Simulation summary

Within DFT-PBE, Sc5InN6 (space group P2/m) (+2% uniaxial strain along [010]) is found to have a volume of 11.9 Å³ per atom.

trigonal CuAgInSn (space group P3m1) ((10-10) biaxial strain, ε = +2%) was studied in DFT (LDA), where its volume equals 20.5 Å³ per atom.

MgZnO2 (space group P4mm) (-1.5% uniaxial strain along [001]) was studied in rigid-ion Morse (force field), where its volume equals 9.2 Å³ per atom.

Within AM05, Pt3N (space group P6322) is found to have a volume of 13.3 Å³ per atom.

Within DFT-PBE, SnBi (space group I-4m2) is found to have a volume of 31.6 Å³ per atom.

double perovskite strontium copper tungstate was studied in SevenNet-0 (machine-learned potential), where its volume equals 13.0 Å³ per atom. Measurements on it find a volume of 12.40 Å³/atom (diffraction).

orthorhombic Cd5Hg2SeTe6 (space group Imm2) ((001) biaxial strain, ε = +3%) was studied in Stillinger-Weber (force field), where its volume equals 33.8 Å³ per atom.

monoclinic Pd2GeSi (space group P2_1/m) was studied in DFT-PBEsol, where its volume equals 15.5 Å³ per atom.

hexagonal ZrTa8AlC6 (space group P-6m2) ((0001) biaxial strain, ε = -1.6%) was studied in DFT-PBEsol, where its volume equals 12.8 Å³ per atom.

α-cristobalite silicon dioxide (space group P4_32_12) was studied in DFT-PBE, where its volume equals 15.3 Å³ per atom. In experiments on it, the volume is 14.40 Å³/atom (338 K, diffraction).

Within DFT (LDA), Sr3ZrHfTiO9 (space group Amm2) (+1.5% biaxial strain in the (100) plane) is found to have a volume of 13.2 Å³ per atom.

trigonal TaHfN (space group P31m) was studied in DFT (r2SCAN), where its volume equals 14.1 Å³ per atom.

rhombohedral B2NSb (space group R3m) was studied in DFT-PBE, where its volume equals 12.2 Å³ per atom.

Mg7ZnO8 (space group Cmmm) (-2.25% uniaxial strain along [100]) was studied in rigid-ion Morse (force field), where its volume equals 9.4 Å³ per atom.

monoclinic ZnGa6SiN8 (space group Pm) (3 GPa) was studied in PET-OMat-S (machine-learned potential), where its volume equals 11.3 Å³ per atom.

monoclinic SnCdZn2O4 (space group Pm) was studied in vdW-DF-C09, where its volume equals 13.5 Å³ per atom.

trigonal Ga3AlAs4 (space group P3m1) was studied in GFN1-xTB (tight binding), where its volume equals 23.4 Å³ per atom.

cubic Rb2AgInF6 (space group Fm-3m) was studied in DFT-PBEsol, where its volume equals 17.6 Å³ per atom.

rhombohedral Co4GaGe3 (space group R3) ((11-20) biaxial strain, ε = -2%) was studied in CHGNet 0.3.0 (machine-learned potential), where its volume equals 12.3 Å³ per atom.

Within MACE-MPA-0+D3(BJ) (machine-learned potential), rhombohedral GaInO3 (space group R32) (-0.75% [0001] uniaxial strain) is found to have a volume of 11.3 Å³ per atom. When unstrained GaInO3 (P63/mmc) is measured, the volume is 11.42 Å³/atom (diffraction).

tetragonal LuYAl2O6 (space group P4/mmm) (1.5 GPa) was studied in LAK, where its volume equals 10.0 Å³ per atom.

Within AM05, L12-ordered Cu3Ag ((001) biaxial strain, ε = -2%) is found to have a volume of 12.5 Å³ per atom.

Within DFT-PBEsol, hexagonal MgGa2SiO6 (space group P-6m2) (4.5 GPa) is found to have a volume of 9.8 Å³ per atom.

Within PET-MAD-S 1.6 (machine-learned potential), GaAl5P6 (space group Cm) (+2% biaxial strain in the (100) plane) is found to have a volume of 20.9 Å³ per atom.